Simulation summary

When BaZnSi in P6<sub>3</sub>/mmc, No. 194 is calculated with DFT-PBEsol, the volume is 25.8 Å³ per atom. When it is measured, the volume is 26.90 Å³/atom (diffraction). We ran DFT-r2SCAN on L12 PtNi<sub>3</sub> in Pm-3m, No. 221 (under biaxial strain of +1.5% in the (001) plane, other dimensions fixed) and found that its net magnetic moment is 0.73 μB per atom. Measurements on unstrained PtNi3 (Cu3Au type, Pm-3m) find a saturation moment per atom of 0.415 μB (0 K, ordered state). We ran rev-vdW-DF2 on 1T-HfSe2 in P-3m1 (-1.6% uniaxial strain along [11-20]) and found that its volume is 24.6 Å³ per atom. When K<sub>2</sub>MgCdP<sub>2</sub> in P-4m2, No. 115 is calculated with DFT-PBEsol (remark: doubtful), the hole mass (harmonic mean over directions) is 0.567 m_e. When Ba<sub>3</sub>CoN<sub>2</sub>O in P4/mmm, No. 123 is calculated with DFT-HSE06 (remark: doubtful), the calculated band gap is 1.17 eV. When Te<sub>2</sub>O<sub>3</sub>F<sub>2</sub> in P-1, No. 2 (biaxially strained by +1% in the (001) plane) is calculated with r²SCAN+D3(BJ) (remark: without LO-TO splitting), the highest zone-center phonon frequency is 738 cm⁻¹. When SrCa<sub>2</sub>Au in P4mm, No. 99 is calculated with DFT-r2SCAN, the volume is 35.1 Å³ per atom. We ran DFT-PBEsol on Rb<sub>2</sub>ZnO<sub>2</sub> in I4/mmm, No. 139 and found that its mean electron effective mass is 0.53 electron masses.